Simulation summary

ordered ZnSe0.5Te0.5 [R3m, rhombohedral], V_Se^0, 28-atom cell, from the pure elements | r2SCAN meta-GGA | defect formation energy 3.7 eV
Ba2SbVO6 [Pm] | PET-OMat-S (machine-learned potential) (remark: doubtful: it relaxed to a cell whose proportions differ from the given one's by over 8%) | shear modulus (Hill average) 23.99 GPa | Young's modulus (Hill average) 63.96 GPa | Poisson's ratio (Hill average) 0.333 | longitudinal speed of sound in a polycrystal 4.417 km/s | transverse speed of sound in a polycrystal 2.211 km/s | elastic Debye temperature 279.8 K
ZrCuSiAs [P4/nmm, tetragonal], V_Cu^0, 32-atom cell, from the pure elements | DFT (PBE) | defect formation energy 0.0 eV
HfTi2N3 [P-3m1], Se substituting for N (next to 3 Hf and 3 Ti), 16.7% Se | DFT-LDA | density of states within about 0.4 eV of the Fermi level 0.430 states/eV per atom
MoSe2, sheet | PBEsol+U | ionization energy 5.4 eV
YScAs2 [P4/mmm], (110) surface, 11.2 Å film | PET-MAD-S 1.6 (machine-learned potential) | surface energy 0.7 J/m2
Pt3Ge2 [Cmcm], Bi substituting for Ge (7-fold site), 25% Bi | DFT (PBE) | density of states within about 0.4 eV of the Fermi level 0.406 states/eV per atom
SeS [P4/mmm], (001) surface, 16.5 Å film | WC (remark: doubtful: it includes the strain energy of another functional's geometry) | surface energy 0.1 J/m2
Mg2PBr [R3m, rhombohedral], (11-20) surface, 8.5 Å film | PBE0@PBE | calculated smallest direct gap 2.679 eV
ZnGeN2 [R3m] | r2SCAN meta-GGA | volume 12 Å³/atom; vs observed: ZnGeN2 (Pna21): volume = 11.40 Å³/atom (diffraction)
MoGeSi [I4mm, tetragonal], (110) surface, 4.6 Å film | revPBE | work function 4.2 eV
ordered Hf0.5Zr0.5O2 [P-4m2, tetragonal] | HSE06@PBE | calculated widest gap near the Fermi level 6.320 eV | calculated gap between filled and empty levels 6.320 eV
BAs [P6_3/mmc, hexagonal], atomically thin sheet, 2 layers | DFT-LDA | cleavage energy 0.2 J/m2
CsCl-type CsBr [Pm-3m, cubic], (110) surface, 9.0 Å film | DFT (PBEsol) | surface energy 0.2 J/m2
BaSr3Ag8As8 [I4/mmm, tetragonal] | DFT (PBE) | density 6.712 g/cm³ | mean distance to the nearest neighbour 2.831 Å | lattice constant a 6.278 Å | lattice constant c 23.39 Å | mean distance from Ba to its 16 nearest neighbours 3.561 Å | mean distance from Sr to its 16 nearest neighbours 3.530 Å
ordered ZrSe1.5S0.5 [Cm, monoclinic], atomically thin sheet, 2 layers | HSE06 hybrid DFT (remark: doubtful) | electron affinity 5.1 eV